[TM] Al2Co3Ti in P4/mmm: magnetic moment = 0.20 μB/atom
[r²SCAN+rVV10] Ni2Sr2As2N(010) slab in C2/m, slab thickness = 9.9 Å: work function = 3.81 eV
[HISS+SOC] Cd2SPo in I-42d: electron effective mass = 0.07 m_e
[DFT-PBEsol] wurtzite MnSe(10-10) slab, slab thickness = 14.3 Å (remark: not the ground state): work function = 4.69 eV
[DFT (LDA)] Sc2SbO2 in I4/mmm, Bi_Sb defect, 1/5 substitution (remark: doubtful: it includes the strain energy of another functional's geometry): substitution energy = 0.11 eV
[EAM (force field)] Pd2Pt5Fe5(100) slab in C2/m, slab thickness = 18.1 Å: surface energy = 2.44 J/m2
[HISS] Mo13Nb2Ta in P4/mmm: computed band gap = 0.00 eV
[DFT-HSE06] In2Ag3Au4 in C2/m: formation energy = -0.14 eV/atom
[DFT-r2SCAN] Nb3S4 in P63/m, Br substituting for S (6-fold site), 1 in 16: density of states within about 0.4 eV of the Fermi level = 0.398 states/eV per atom
[r²SCAN+rVV10] 1T-HfTe2 in P-3m1, Pt_Hf defect, 1/9 substitution: density of states within about 0.4 eV of the Fermi level = 0.226 states/eV per atom
[DFT-r2SCAN] A15 AuNb3, As_Nb defect, 1/24 substitution: lattice constant a = 5.217 Å, mean distance from the doped site to its 14 nearest neighbours = 3.044 Å, change in volume per atom = -0.029 %
[DFT-HSE06] GaFeCsF6 in P312: computed band gap = 3.56 eV
[RS-DDH] SiS2 in P4_2/nmc: computed band gap = 2.99 eV
[DFT (LDA)] AlB2P2As in C2: computed smallest direct gap = 0.584 eV
[DFT-PBEsol] IrCo2NiAl4 in R-3m, Zn substituting for Al (next to 6 Al, 4 Co, 3 Ir and 1 Ni), 1 in 16: substitution energy = 1.20 eV
[PET-OMat-S (machine-learned potential)] ZnAgNiLa2 in P2_1/m: volume = 23.9 Å³/atom
[DFT-r2SCAN] SnIn2Pd2RhY3 in Cm, Rh_Pd (q = 0) defect, 27-site supercell, all Δμ = 0 relative to the elemental phases: formation energy = 0.17 eV
[DFT-r2SCAN] SnSr2S3Se in Ama2, H_i (q = 0) defect, 28 atoms per supercell: net spin moment of the cell = 1 μB, largest spin moment on one atom = 0.186 μB
[DFT-PBEsol] Sc2Ni2In, (100) film, about 7 Å thick (on the ordered crystal's own axes), with Pd for the outermost Ni: computed band gap = 0.00 eV
[r²SCAN+SOC] W5V3 in Im-3m: density of states within about 0.4 eV of the Fermi level = 0.610 states/eV per atom
[DFT-PBEsol] GaAu5Sc6(010) slab in Cmmm, slab thickness = 21.4 Å: work function = 3.80 eV
[DFT-HSE06] Mg4CdTe5 in R3m: lattice constant a = 4.584 Å, lattice constant c = 56.06 Å, density = 4.139 g/cm³, mean distance to the nearest neighbour = 2.800 Å, shortest distance between two atoms = 2.794 Å
[DFT-HSE06] Al4RhRu3(110) slab in P4/mmm, slab thickness = 8.4 Å (remark: doubtful: it includes the strain energy of another functional's geometry): surface energy = 2.47 J/m2
[HISS+SOC] ordered PbSe0.5Te0.5 in I4_1/amd: computed band gap = 0.17 eV [expt.: PbSe0.5Te0.5 (alloy, Fm-3m): band gap 0.3 eV (300 K, optical gap)]
[DFT-PBEsol] Co6HfAs4 in P-6m2, P_As defect (9-fold site), 1/12 substitution: lattice constant a = 6.663 Å, lattice constant c = 3.533 Å, mean distance from the doped site to its 9 nearest neighbours = 2.279 Å, change in volume per atom = -1.040 %
[DFT-r2SCAN] VHf6Sb2 in P31m, C_i (q = 0) defect, 27-site supercell, all Δμ = 0 relative to the elemental phases: formation energy = -1.08 eV
[DFT-PBEsol] Ru6NiCu2Al5 in P4mm, Fe substituting for Ru (site 3 of 6), 16.7% Fe: density of states within about 0.4 eV of the Fermi level = 0.961 states/eV per atom, spin polarisation near the Fermi level = -6.34 %, net spin moment of the cell = 0.692 μB, largest spin moment on one atom = 0.569 μB
[DFT-PBEsol] PtNbGe in P2_1/m: bulk modulus = 214 GPa
[BLYP] HgSnS2 in P-3m1, Ge_Sn defect, 1/9 substitution (remark: doubtful: it includes the strain energy of another functional's geometry): substitution energy = 0.82 eV
[DFT-PBEsol] Pt5Nb4Ge5 in C2, v_Pt (q = 0) defect (7-fold site), 28-site supercell, all Δμ = 0 relative to the elemental phases: formation energy = 2.63 eV
[DFT-PBEsol] Mg3Al2SiO8 in Cm: hole mass (harmonic mean over directions) = 3.691 m_e
[DFT-HSE06] CdHgS2 in P-4m2, (100) surface, 18.6 Å film: ionization potential = 6.27 eV